When chalcopyrite copper aluminium diselenide (-1.5% biaxial strain in the (001) plane) is calculated with PET-OMAD-S (machine-learned potential), the energy relative to the unstrained cell is 2.179 meV/atom and the mean in-plane stress, positive in tension is -1.099 GPa. When Ce$_{3}$TaO$_{6}$Cl$_{3}$ in P6$_{3}$/m, no. 176 (+2.4% biaxial strain in the (0001) plane) is calculated with DFT-PBEsol, the lattice constant a is 9.381 Å, the lattice constant c is 5.284 Å, the density is 6.627 g/cm³, the mean distance to the nearest neighbour is 2.298 Å, the shortest distance from Ce to its first shell of neighbours is 2.306 Å and the longest distance from Ce to its first shell of neighbours is 2.641 Å. Measurements on unstrained Ce3TaO6Cl3 (P63/m) find a = 9.317, c = 5.356 Å (diffraction).